| Crystal | Symmetry | Case | Functional | Result | experimental value |
|---|---|---|---|---|---|
| MgCd3Zn2Te6 | #156 | (0001) in-plane biaxial strain of +1% | GGA-PBEsol | lattice constant a 4.517 Å; lattice constant c 22.01 Å; density 5.372 g/cm³; mean distance to the nearest neighbour 2.735 Å; shortest distance from Cd to its first shell of neighbours 2.793 Å; longest distance from Cd to its first shell of neighbours 2.806 Å | - |
| demicheleite-(Br) (bismuth thiobromide) | - | uniaxially strained by +1.2% along [010] | r2SCAN+D3(BJ) | lattice constant a 8.228 Å; lattice constant b 4.108 Å; lattice constant c 9.780 Å; density 6.449 g/cm³; mean distance to the nearest neighbour 2.745 Å; shortest distance from S to its first shell of neighbours 2.602 Å | BiSBr (Pnma): a = 8.02, b = 4.01, c = 9.7 Å (diffraction, on the paper's own axes); unstrained BiSBr (Pnma): density = 6.83 g/cm³ (298 K, X-ray) |
| delta′-NbN | P63/mmc | +0.8% uniaxial strain along [1-100] | r²SCAN | lattice constant a 2.941 Å; lattice constant c 5.842 Å; density 8.168 g/cm³; mean distance to the nearest neighbour 2.234 Å; shortest distance from Nb to its first shell of neighbours 2.234 Å; longest distance from Nb to its first shell of neighbours 2.239 Å | unstrained NbN (δ', anti-NiAs type, P63/mmc): a = 2.968, c = 5.535 Å (nominal formula, NbNx); unstrained NbN (δ, cubic, B1 (rock-salt), Fm-3m): density = 8.47 g/cm³ (calculated from X-ray lattice constants) |
| MnReS4 | #2 | - | PBE+D3(BJ) | lattice constant a 6.174 Å; lattice constant b 6.216 Å; lattice constant c 6.332 Å; density 6.075 g/cm³; mean distance to the nearest neighbour 2.284 Å; shortest distance from S to its first shell of neighbours 2.233 Å | - |
| Ga2NP | #160 | - | GGA-PBE | lattice constant a 3.563 Å; lattice constant c 35.20 Å; density 4.749 g/cm³; mean distance to the nearest neighbour 2.103 Å | - |
| TaPt3 | #59 | (001) in-plane biaxial strain of -1% | r²SCAN | lattice constant a 4.544 Å; lattice constant b 5.515 Å; lattice constant c 4.940 Å; density 20.55 g/cm³; mean distance to the nearest neighbour 2.757 Å; shortest distance from Pt to its first shell of neighbours 2.756 Å | TaPt3 (Pmmn): a = 4.56, b = 5.538, c = 4.874 Å (diffraction, on the paper's own axes) |
| β′-NbRu | - | at 3 GPa | GGA-PBEsol | lattice constant a 3.018 Å; lattice constant c 3.353 Å; density 10.54 g/cm³; mean distance to the nearest neighbour 2.714 Å; shortest distance from Ru to its first shell of neighbours 2.714 Å; longest distance from Ru to its first shell of neighbours 3.353 Å | NbRu (β' martensite, tetragonal, P4/mmm) at ambient pressure: a = 3.106 Å (intermediate-temperature phase) |
| BiInSb2Te6 | #160 | - | PBE+D3(BJ) | lattice constant a 4.304 Å; lattice constant c 59.24 Å; density 6.987 g/cm³; mean distance to the nearest neighbour 3.023 Å; shortest distance from Bi to its first shell of neighbours 3.053 Å; longest distance from Bi to its first shell of neighbours 3.248 Å | - |